Simulation summary

ZrTaF6 in I4/mmm / PBEsol / formation energy per atom: -2.84 eV per atom
Al2GaInSb4 in P-4m2, -2% uniaxial strain along [110] / PBE+D3(BJ) (remark: doubtful: the gap is so narrow that the bands may be inverted) / directionally averaged hole effective mass (harmonic mean): 0.054 m0
AuLiSe in P6_3/mmc / r2SCAN / formation energy per atom: -0.55 eV per atom
monoclinic Li2ZrO3 in C2/c, +0.5% biaxial strain in the (001) plane / PBE (remark: doubtful) / directionally averaged hole effective mass (harmonic mean): 1.499 m0
NiRu in P4/mmm, on the lattice of RuIr / PBEsol (remark: without LO-TO splitting) / highest-frequency Γ mode without LO–TO splitting: 142 cm-1
L10 GaTi in P4/mmm, +2.4% biaxial strain in the (001) plane, other dimensions held / PBEsol / lowest ω_opt(Γ) (< 0 if imaginary): 188.1 cm-1
4H-zinc sulphide / Stillinger-Weber (force field) / average volume per atom: 19.8 Å^3/atom; vs experiment: volume 19.81 Å³/atom (4-layer polytype, diffraction)
HgCd2S3 in P3m1 / r2SCAN / directionally averaged hole effective mass (harmonic mean): 0.189 m0